DFT results

When a selenium substitutional on arsenic (site 1 of 4) in ordered InAs0.5Sb0.5 in P4mm, tetragonal (1 in 8) is calculated with PBE, the substitution energy is -0.31 eV.
We ran r2SCAN on a neutral phosphorus-site vacancy (site 1 of 3) in ordered AlP0.5As0.5 in Cm, monoclinic (36-atom cell, from the pure elements) (remark: doubtful) and found that its defect formation energy is 4.76 eV.
When CsMn2P2 in I4/mmm, tetragonal is calculated with revPBE, the density of states within about 0.2 eV of the Fermi level is 0.607 states/eV per atom, the spin polarisation near the Fermi level is -66.11 % and the largest spin moment on one atom is 1.841 μB. Experiment gives CsMn2P2 (I4/mmm) an ordered moment of 2.94 μB (for Mn, at 3.5 K, by neutron diffraction, on a powder).
We ran PBEsol on a neutral arsenic-site vacancy in ordered AlP0.25As0.5Sb0.25 in P-42m, tetragonal (64-atom cell) and found that its calculated widest gap near the Fermi level is 0.311 eV and its calculated gap between filled and empty levels is 0.000 eV.
When a germanium substitutional on gallium (site 1 of 2) in β-Ga2Se3 in Cc, monoclinic (8.33% Ge) is calculated with PBEsol (remark: doubtful), the net spin moment of the cell is 0.094 μB and the largest spin moment on one atom is 0.011 μB.
We ran PBE on an ultrathin sheet of ordered HfSnTe0.5S1.5Se2 and found that its ionization potential is 5.85 eV.
We ran PBEsol on a neutral Mo vacancy (site 2 of 2) in TaWMo2P4 in Amm2 (24-atom cell) and found that its density of states within about 0.4 eV of the Fermi level is 0.348 states/eV per atom.
We ran LDA on an antimony substitutional on selenium (next to 3 Mo) in TaMoS2Se2 in P3m1, trigonal (1 in 8) (remark: doubtful: it includes the strain energy of another functional's geometry) and found that its substitution energy is 1.80 eV.
When a neutral germanium-site vacancy (6-fold site) in gamma-Ge3N4 in Fd-3m, cubic (28-atom cell) is calculated with SCAN, the net spin moment of the cell is 3.998 μB and the largest spin moment on one atom is 0.476 μB.
We ran PBE+D3(BJ) on a phosphorus substitutional on sulfur (site 1 of 2) in ordered AlSe0.5S0.5 in R3m, rhombohedral (1 in 8) and found that its substitution energy is 2.19 eV.
When the (100) surface of D023 ZrAl3 in I4/mmm (4.0 Å film) is calculated with r2SCAN (remark: doubtful: it includes the strain energy of another functional's geometry), the surface energy is 1.81 J/m².
When a sheet of Ga2TeSe in P-3m1 (3 layers) is calculated with PBE+D3 (remark: doubtful), the ionization potential is 4.73 eV.
We ran MACE-MPA-0+D3(BJ) (machine-learned potential) on CsNiCl3 in P63/mmc, hexagonal and found that its energy of formation is -1.41 eV per atom.
We ran PBE+D3(BJ) on a sheet of Sb4SeS5 in Cm (2 layers) (remark: doubtful) and found that its electron affinity is 4.88 eV.
When neutral interstitial magnesium in ordered Mg0.5Zn0.5GeO3 in R3, rhombohedral (40-atom cell) is calculated with PBEsol, the largest shift of a host atom is 0.468 Å.
We ran PBEsol on the MnFe2Co (110) surface in P4mm, tetragonal (5.9 Å film) and found that its surface energy is 2.94 J/m².
When tetragonal WSi2 in I4/mmm is calculated with LDA, the lattice constant a is 3.185 Å and the lattice constant c is 7.772 Å. In the lab, WSi2 (I4/mmm) shows a = 3.2, c = 7.81 Å (C11b).
When a neutral aluminum-on-arsenic antisite defect (site 2 of 6) in Ga5AlAs6 in P3m1, trigonal (36-atom cell, from the pure elements) is calculated with r2SCAN, the defect formation energy is 2.78 eV.
When ordered Ge0.25Sn0.75O2 in Immm, orthorhombic is calculated with MACE-MPA-0 (machine-learned potential), the volume is 11.8 Å³ per atom.
We ran LDA on Pd2PtNi12 in C2/m, monoclinic and found that its net moment is 0.57 μB per atom.
When Ti3NbCN3 in R3m, rhombohedral is calculated with r2SCAN, the density of states within about 0.4 eV of the Fermi level is 0.365 states/eV per atom.
We ran PBEsol on ScInGa2O6 in R3, rhombohedral and found that its mean electron mass is 0.29 electron masses.
When Al5GaN6 in P31m, trigonal is calculated with PBEsol, the volume is 10.6 Å³ per atom.
When an ultrathin sheet of SnO in Pmn21, orthorhombic (4 layers) is calculated with r2SCAN+rVV10, the ionization potential is 5.22 eV. Experiment gives SnO (P4/nmm) an ionisation energy of 4.65 eV (film, p-type, measured in air, photoelectron spectroscopy in air).